TiOF in C2/m by r2SCAN meta-GGA → average volume per atom 11.4 Å3/atom
LaBi2 in I4/mmm by r2SCAN+rVV10 → average volume per atom 33.0 Å3/atom
BaCrO2 in P4/mmm by r2SCAN meta-GGA → average volume per atom 15.5 Å3/atom
ThIr2C in P6222 by r2SCAN meta-GGA → average volume per atom 16.5 Å3/atom
RbSrBr3 in R3c by r2SCAN meta-GGA → average volume per atom 40.4 Å3/atom
TiCoSi in Pnma by DFT (PBE) → average volume per atom 13.0 Å3/atom
LaRh4B4 in P42/n by DFT (PBE) → average volume per atom 12.9 Å3/atom
L21 Fe2CoGa in Fm-3m by DFT (PBE) → average volume per atom 12.0 Å3/atom; vs measured: volume 11.99 Å³/atom (diffraction)
K3Fe4O8 in P-4 by r2SCAN+U → average volume per atom 16.3 Å3/atom
Li2CaTiO4 in I-42m by r2SCAN+U → average volume per atom 11.1 Å3/atom
Ta2B9 in P31m by r2SCAN meta-GGA → average volume per atom 8.4 Å3/atom
CaCO3 in P41 by r2SCAN meta-GGA → average volume per atom 12.2 Å3/atom; vs measured: CaCO3 (R-3c): volume 12.27 Å³/atom (diffraction)
LiNiRuF6 in R3 by r2SCAN+rVV10 → average volume per atom 11.1 Å3/atom
K2NiF4-type Sr2FeO4 by r2SCAN meta-GGA → average volume per atom 13.0 Å3/atom
NdO(OH) in P21 by r2SCAN+rVV10 → average volume per atom 12.4 Å3/atom
MgGe(OH)6 in P1 by r2SCAN+U+rVV10 → average volume per atom 7.2 Å3/atom
Ta2MoS6 in P63/mcm by DFT (PBE) → average volume per atom 21.6 Å3/atom
LuBiO2Se in P21/m by HSE06+D3 → average volume per atom 18.0 Å3/atom
NaMnGa2O5 in P-1 by r2SCAN+U → average volume per atom 12.7 Å3/atom
Cr3Ir4O14 in P42/mnm by r2SCAN+U → average volume per atom 10.3 Å3/atom
Gd2NiSi2 in C2/m by r2SCAN meta-GGA → average volume per atom 19.3 Å3/atom
Zr2TiO3 in P-62m by DFT (PBE) → average volume per atom 12.3 Å3/atom
RhSbTe in P213 by r2SCAN+rVV10 → average volume per atom 22.1 Å3/atom
MgCuAl2 in Cmcm by r2SCAN meta-GGA → average volume per atom 16.2 Å3/atom; vs measured: volume 16.55 Å³/atom (diffraction)